First-principles data

We ran TASK on Zn2PN3 (Cmc21) (+2% biaxial strain in the (001) plane) and found that its calculated band gap is 3.61 eV. Measurements on unstrained Zn2PN3 (Cmc21) find a band gap of 4.2 eV (powder, N K-edge X-ray emission and absorption spectroscopy).
We ran HISS on C8H6N2O2Te4 (P-1) (pressure: 1.5 GPa) (remark: doubtful) and found that its calculated band gap is 0.24 eV.
When Ga2TeS (P-6m2) (ordered, space group P3m1, 0% unlike pairs) is calculated with B3PW91, the calculated band gap is 1.69 eV.
We ran evGW0@r2SCAN on TiZrPb2O6 (P4/mmm) and found that its calculated band gap is 2.79 eV.